First-principles data

Within r²SCAN, trigonal Ag2LiRbTe2 [P-3m1] is found to have a formation energy of -0.70 eV atom⁻¹.
Within HSE06, tetragonal Co4CaSrC4 [I422] is found to have a formation energy of 0.46 eV atom⁻¹.
Within HSE06+D3, rhombohedral LaFCl2 [R3m] (uniaxially strained by +1.5% along [1-100]) (remark: doubtful: the cell may not be fully relaxed) is found to have an electron effective mass m* of 1.30 m₀.
1T-tin diselenide [P-3m1] was studied in MS-PBEl, where its directionally averaged hole effective mass (harmonic mean) equals 0.447 m₀.
Within r²SCAN, orthorhombic GaScYN3 [Imm2] (7.5 GPa) is found to have a unit cell dimension a of 3.174 angstrom, a b-axis lattice constant of 4.629 angstrom, a cell length c of 9.446 angstrom, a mass per unit volume of 5.878 g/cm3, a mean distance to the closest neighbouring atom of 2.179 angstrom and a shortest Ga–neighbor distance in the first coordination shell of 2.109 angstrom.
rhombohedral Mg2BaAs2O8 [R-3] was studied in r²SCAN, where its directionally averaged hole effective mass (harmonic mean) equals 1.929 m₀.
Within rigid-ion Morse (force field), orthorhombic calcium orthostannate [Pbam] (biaxially strained by +3% in the (001) plane) is found to have a V/N of 13.7 A^3/atom. In experiments on unstrained Ca2SnO4 (Pbam), the volume is 13.02 Å³/atom (diffraction).
Zr3Pt4As4 [I-42m] (on the lattice of Zr3Pt4Sb4) was studied in HSE06 (remark: doubtful), where its directionally averaged hole effective mass (harmonic mean) equals 0.281 m₀.
tetragonal AgAuY [I4mm] was studied in HISS, where its calculated electronic band gap equals 0.00 eV.
Within r²SCAN, V2PdAg [P4/mmm] is found to have a mass per unit volume of 9.086 g/cm3, a mean distance to the closest neighbouring atom of 2.661 angstrom, a unit cell dimension a of 3.763 angstrom, a cell length c of 4.080 angstrom and an average nearest-neighbor distance at the 12-coordinate Ag site of 2.737 angstrom.
monoclinic InAlCu4S6 [Cm] (uniaxially strained by +2% along [001]) was studied in PBEsol, where its V/N equals 18.6 A^3/atom.
Within MVS, trigonal Hg2Au2Pb3Sb4 [P-3m1] (with the lattice vectors of Ca3Au2Hg2Sb4) (remark: doubtful: the average over energy may be far from the value at the Fermi level itself, and can even change the other way) is found to have an electronic density of states near the Fermi level (within about 0.4 eV) of 0.200 states/eV per atom.